{"compound": "Au₃Cu₅Sn₈ intermetallic", "space_group": "#164", "method": "r²SCAN", "remark": "doubtful: it includes the strain energy of another functional's geometry", "formation enthalpy [eV per atom]": -0.06}
{"compound": "zirconium molybdenum sulfide (ZrMoS₄)", "space_group": "#187", "system": "+0.75% uniaxial strain along [11-20]", "method": "PBE+D3(BJ)", "strain-induced change in total energy [meV atom⁻¹]": 0.376, "uniaxial stress (tension positive) [GPa]": 0.961}
{"compound": "tetragonal YOCl", "system": "+4.5% biaxial strain in the (110) plane", "method": "PBEsol", "theoretical lowest direct band-gap energy E_dir [eV]": 4.552}
{"compound": "zirconium molybdenum nitride (ZrMoN₂)", "space_group": "#164", "system": "-1.5% biaxial strain in the (0001) plane", "method": "PBE", "average DOS within approximately ±0.2 eV of the Fermi level [states/eV per atom]": 0.290, "strain-induced change in total energy [meV atom⁻¹]": 8.592, "average of the two in-plane principal stresses (tension taken as positive) [GPa]": -8.459}
{"compound": "W3Ru", "space_group": "P2/m", "system": "+2.4% shear strain between [010] and [100]", "method": "r²SCAN", "average DOS within approximately ±0.2 eV of the Fermi level [states/eV per atom]": 0.805, "mean magnitude of the group velocity on the Fermi surface [10⁵ m/s]": 4.734, "strain-induced change in total energy [meV atom⁻¹]": 3.397, "shear stress component [GPa]": 2.967}
{"compound": "body-centered cubic Cu", "system": "at 9 GPa", "method": "LDA", "average volume per atom [Å³ per atom]": 10.7, "expt.": "Cu (Fm-3m) at ambient pressure: volume 11.79 Å³/atom (293 K, diffraction)"}
{"compound": "h-ScN", "space_group": "P63/mmc", "method": "PBEsol", "shear modulus (VRH average) [GPa]": 70.95, "E_Hill [GPa]": 187.0, "Voigt-Reuss-Hill Poisson ratio ν_VRH": 0.318}
{"compound": "BaSrZrTiO₆", "space_group": "#25", "system": "+0.75% uniaxial strain along [001]", "method": "vdW-DF-C09", "average volume per atom [Å³ per atom]": 13.4}
{"compound": "HgMgSe2", "space_group": "P3m1", "system": "P3m1 order with 25% unlike pairs", "method": "SevenNet-l3i5 (machine-learned potential)", "formation enthalpy [eV per atom]": -0.71}
{"compound": "TiSnS₃Te", "space_group": "#156", "system": "+1% biaxial strain in the (0001) plane", "method": "LDA", "remark": "doubtful", "average DOS within approximately ±0.2 eV of the Fermi level [states/eV per atom]": 0.185}
{"compound": "In₄Te₂SeS", "space_group": "#156", "method": "HSE06", "theoretical VBM–CBM gap [eV]": 0.90}
{"compound": "yttrium arsenide (YAs)", "space_group": "#225", "system": "on the lattice of YSb", "method": "PBE", "average DOS within approximately ±0.2 eV of the Fermi level [states/eV per atom]": 0.086}